{"formula": "wurtzite CdSe", "xc": "r2SCAN meta-GGA", "computed VBM–CBM gap [eV]": 1.11, "experimental value": "band gap 1.74 eV (α, 298 K)"}
{"formula": "SiS2", "sg": "P6_222", "xc": "HSEsol", "computed VBM–CBM gap [eV]": 3.13}
{"formula": "AlBiO2Te", "sg": "I4mm", "xc": "DFT-LDA", "computed VBM–CBM gap [eV]": 0.00}
{"formula": "CuPt-ordered In0.5Ga0.5P", "xc": "DFT (PBE)", "computed VBM–CBM gap [eV]": 0.53, "experimental value": "band gap 1.85 eV (CuPt-ordered, 298 K, ordered alloy, smallest gap observed)"}
{"formula": "GeSi11", "sg": "P3m1", "xc": "HSE06 hybrid DFT", "computed VBM–CBM gap [eV]": 1.09}
{"formula": "wurtzite CdTe", "sg": "P6_3mc", "xc": "HSE06 hybrid DFT", "computed VBM–CBM gap [eV]": 1.60, "experimental value": "CdTe (P63mc): band gap 1.47 eV (film, UV-Vis absorption)"}
{"formula": "ordered Ti0.25Zr0.75O2", "sg": "P2/m", "xc": "DFT (PBE)", "computed VBM–CBM gap [eV]": 2.34}
{"formula": "Y3AlO6", "sg": "R3", "case": "on the lattice of In3AlO6", "xc": "HSEsol", "computed VBM–CBM gap [eV]": 6.52}
{"formula": "AlB3N4", "sg": "Imm2", "xc": "HSE06@PBE", "computed VBM–CBM gap [eV]": 4.59}
{"formula": "PbGa", "sg": "Pm-3m", "xc": "SCAN", "computed VBM–CBM gap [eV]": 0.00}
{"formula": "WMo3O12", "sg": "Pm", "case": "+0.75% uniaxial strain along [100]", "xc": "HSE06@PBE", "computed VBM–CBM gap [eV]": 3.17}
{"formula": "Al2SeS", "sg": "P-6m2", "case": "+4.5% biaxial strain in the (0001) plane", "xc": "DFT-LDA", "computed VBM–CBM gap [eV]": 0.87}
{"formula": "NbSi3C2Ge2", "sg": "P3m1", "xc": "rVV10", "computed VBM–CBM gap [eV]": 0.00}
{"formula": "ordered In0.5Al0.5Sb", "sg": "R3m", "xc": "LAK", "computed VBM–CBM gap [eV]": 0.68}
{"formula": "ordered KTa0.5Nb0.5O3", "sg": "Amm2", "case": "-1.5% biaxial strain in the (001) plane", "xc": "DFT (PBEsol)", "computed VBM–CBM gap [eV]": 1.87, "experimental value": "unstrained KTa0.5Nb0.5O3 (alloy): band gap 3.6 eV"}
{"formula": "In2GeSiO7", "sg": "Cm", "xc": "HSE06@PBE", "computed VBM–CBM gap [eV]": 4.24}
{"formula": "GeSi2", "sg": "C2/m", "case": "+3% biaxial strain in the (001) plane, other dimensions held", "xc": "HSE06 hybrid DFT", "computed VBM–CBM gap [eV]": 0.91}
{"formula": "ordered RbSnCl1.5I1.5", "sg": "Pmmm", "xc": "WC", "remark": "doubtful: the gap is so narrow that the bands may be crossed or inverted", "computed VBM–CBM gap [eV]": 0.12}
{"formula": "Mg4As2O9", "sg": "P-3", "case": "at 8 GPa", "xc": "r2SCAN meta-GGA", "computed VBM–CBM gap [eV]": 2.25}
{"formula": "ordered InP0.2As0.8", "sg": "R3m", "xc": "r2SCAN meta-GGA", "computed VBM–CBM gap [eV]": 0.22}
{"formula": "NiAs-type MnSe", "case": "+2% biaxial strain in the (0001) plane", "xc": "r2SCAN meta-GGA", "computed VBM–CBM gap [eV]": 1.32, "experimental value": "unstrained MnSe (NaCl type, Fm-3m): band gap 2.5 eV"}
{"formula": "ordered CdSe0.75Te0.25", "sg": "P3m1", "xc": "DFT (PBE)", "computed VBM–CBM gap [eV]": 0.17}
{"formula": "Ta3TiSi4", "sg": "Pm-3m", "xc": "PBE+rVV10L", "computed VBM–CBM gap [eV]": 0.00}
{"formula": "antiperovskite Cu3PdN", "case": "+3% biaxial strain in the (110) plane", "xc": "DFT (PBEsol)", "computed VBM–CBM gap [eV]": 0.00}
{"formula": "BAs", "sg": "P63/mmc", "xc": "DFT (PBE)", "computed VBM–CBM gap [eV]": 0.00, "experimental value": "BAs (zincblende, F-43m): band gap 1.83 eV (single crystal, UV-Vis transmission)"}
{"formula": "ordered Sn0.2Si0.8", "sg": "C2/m", "xc": "r²SCAN+SOC", "computed VBM–CBM gap [eV]": 0.45}
{"formula": "In3GaSe4", "case": "sheet", "xc": "HSE06@PBE", "computed VBM–CBM gap [eV]": 2.41}
{"formula": "YNbO4", "sg": "P-4m2", "xc": "DFT (PBE)", "computed VBM–CBM gap [eV]": 1.64, "experimental value": "YNbO4 (C2/c): band gap 4.1 eV"}
{"formula": "WTiS4", "sg": "Imma", "xc": "r2SCAN meta-GGA", "computed VBM–CBM gap [eV]": 0.00}
{"formula": "vacancy-ordered double perovskite K2TiCl6", "xc": "r2SCAN meta-GGA", "computed VBM–CBM gap [eV]": 2.41}
{"formula": "ordered Sn0.5Ge0.5C7", "sg": "P-4m2", "xc": "HSE06@PBE", "computed VBM–CBM gap [eV]": 2.73}
{"formula": "ordered CdSn0.5Ge0.5O3", "sg": "R3", "xc": "PBE0", "computed VBM–CBM gap [eV]": 3.23}